Calculated properties

CoNiSi (F-43m)
functional: GGA-PBE
remark: without LO-TO splitting
highest-frequency Γ mode without LO–TO splitting: 319 cm-1

rutile germanium dioxide, (001) biaxial strain, ε = +2.4%
functional: r2SCAN meta-GGA
remark: without LO-TO splitting
highest-frequency Γ mode without LO–TO splitting: 812 cm-1
experimental value: unstrained GeO2 (rutile, P42/mnm): highest zone-centre phonon = 870 cm⁻¹ (single crystal, B2g, Raman)

sodium tetrabromogallate (Cmcm)
functional: PET-OMAD-S+D3(BJ) (machine-learned potential)
remark: without LO-TO splitting
highest-frequency Γ mode without LO–TO splitting: 280 cm-1

PdSi (P213)
functional: SevenNet-0 (machine-learned potential)
remark: without LO-TO splitting
highest-frequency Γ mode without LO–TO splitting: 237 cm-1

B3 beryllium sulfide, -3% [001] uniaxial strain
functional: PBEsol+D3(BJ)-ATM
remark: without LO-TO splitting
highest-frequency Γ mode without LO–TO splitting: 605 cm-1

PdNi3Si8 (Cmmm)
functional: MACE-MPA-0 (machine-learned potential)
remark: without LO-TO splitting
highest-frequency Γ mode without LO–TO splitting: 317 cm-1

rock-salt lithium iodide
functional: GGA-PBE
remark: without LO-TO splitting
highest-frequency Γ mode without LO–TO splitting: 124 cm-1
experimental value: LiI (Fm-3m): highest zone-centre phonon = 144 cm⁻¹ (film, far-infrared transmission)

ordered CdTe0.5S0.5 (P-4m2)
functional: GGA-PBE
remark: without LO-TO splitting
highest-frequency Γ mode without LO–TO splitting: 218 cm-1

WMo2N3 (P-6m2)
functional: PET-OMat-S (machine-learned potential)
remark: without LO-TO splitting
highest-frequency Γ mode without LO–TO splitting: 574 cm-1

tungsten disulfide, isolated sheet, biaxially strained in plane by +2%
functional: GFN1-xTB (tight binding)
remark: without LO-TO splitting
highest-frequency Γ mode without LO–TO splitting: 436 cm-1

cubic SrHfO3 (Pm-3m), at 2 GPa
functional: PET-MAD-S 1.6 (machine-learned potential)
remark: without LO-TO splitting
highest-frequency Γ mode without LO–TO splitting: 604 cm-1

HgPbSSe (P3m1)
functional: PET-OMAD-S (machine-learned potential)
remark: without LO-TO splitting
highest-frequency Γ mode without LO–TO splitting: 240 cm-1

ordered In0.5Ga0.5S (P-6m2)
functional: PET-OMat-S+D3(BJ) (machine-learned potential)
remark: without LO-TO splitting
highest-frequency Γ mode without LO–TO splitting: 330 cm-1

PdS (P42/mmc), on the lattice of PtS
functional: GGA-PBE
remark: without LO-TO splitting
highest-frequency Γ mode without LO–TO splitting: 396 cm-1
experimental value: unstrained PdS (tetragonal PdS, P42/m): highest zone-centre phonon = 400.1 cm⁻¹ (ceramic, 10 K, Raman scattering)

PbAl2HfO6 (P4/mmm)
functional: MACE-MPA-0 (machine-learned potential)
remark: without LO-TO splitting
highest-frequency Γ mode without LO–TO splitting: 841 cm-1

α-quartz-type carbon dioxide
functional: GGA-PBEsol
remark: without LO-TO splitting
highest-frequency Γ mode without LO–TO splitting: 1178 cm-1
experimental value: CO2 (alpha-CO2 (cubic), Pa-3): highest zone-centre phonon = 2344 cm⁻¹ (film, 65 K, infrared transmission spectroscopy)

CuAu-type In0.5Ga0.5As
functional: PET-MAD-S 1.6 (machine-learned potential)
remark: without LO-TO splitting
highest-frequency Γ mode without LO–TO splitting: 239 cm-1

Mn9PtNi2 (P4/mmm)
functional: PET-OMat-S (machine-learned potential)
remark: not the ground state; without LO-TO splitting
highest-frequency Γ mode without LO–TO splitting: 253 cm-1

ZrMo5N6 (C2/m)
functional: PET-OMAD-S (machine-learned potential)
remark: without LO-TO splitting
highest-frequency Γ mode without LO–TO splitting: 617 cm-1

TaWC (P3m1)
functional: PET-OMat-S (machine-learned potential)
remark: without LO-TO splitting
highest-frequency Γ mode without LO–TO splitting: 651 cm-1

rhombohedral barium titanate, (10-10) biaxial strain, ε = -1.6%
functional: rigid-ion Morse (force field)
remark: doubtful; without LO-TO splitting
highest-frequency Γ mode without LO–TO splitting: 674 cm-1
experimental value: unstrained BaTiO3 (R3m): highest zone-centre phonon = 522 cm⁻¹ (single crystal, Raman scattering)

Ga2TeSe (P-6m2), at 8 GPa
functional: PBE+D3(BJ)
remark: without LO-TO splitting
highest-frequency Γ mode without LO–TO splitting: 336 cm-1

ScInN2 (R-3m)
functional: GGA-PBE
remark: without LO-TO splitting
highest-frequency Γ mode without LO–TO splitting: 593 cm-1

w-BN (P63mc), -1% biaxial strain in the (10-10) plane
functional: GFN1-xTB (tight binding)
remark: without LO-TO splitting
highest-frequency Γ mode without LO–TO splitting: 1049 cm-1
experimental value: unstrained BN (hexagonal layered (h-BN), P63/mmc): highest zone-centre phonon = 1365 cm⁻¹ (powder, Raman spectroscopy)

MgMnTe2 (P3m1)
functional: PET-OMat-S+D3(BJ) (machine-learned potential)
remark: not the ground state; without LO-TO splitting
highest-frequency Γ mode without LO–TO splitting: 253 cm-1

InScSTe2, isolated sheet, biaxially strained in plane by +1%
functional: DFT-LDA
remark: without LO-TO splitting
highest-frequency Γ mode without LO–TO splitting: 272 cm-1

MgGeO3 (P4mm)
functional: MACE-MPA-0+D3(BJ) (machine-learned potential)
remark: without LO-TO splitting
highest-frequency Γ mode without LO–TO splitting: 729 cm-1
experimental value: MgGeO3 (R-3): highest zone-centre phonon = 722 cm⁻¹ (powder, Raman and infrared spectroscopy)

B2 MgRh
functional: r2SCAN meta-GGA
remark: without LO-TO splitting
highest-frequency Γ mode without LO–TO splitting: 286 cm-1

cubic perovskite strontium stannate
functional: GGA-PBEsol
remark: without LO-TO splitting
highest-frequency Γ mode without LO–TO splitting: 694 cm-1

Sc2GaN3 (P-3m1)
functional: GGA-PBEsol
remark: without LO-TO splitting
highest-frequency Γ mode without LO–TO splitting: 647 cm-1

VWNbO6 (Cm)
functional: PET-OMat-S (machine-learned potential)
remark: doubtful: it relaxed to a cell whose proportions differ from the given one's by over 8%; without LO-TO splitting
highest-frequency Γ mode without LO–TO splitting: 730 cm-1

TaWMo2P4 (Pmm2)
functional: PET-OMat-S (machine-learned potential)
remark: without LO-TO splitting
highest-frequency Γ mode without LO–TO splitting: 431 cm-1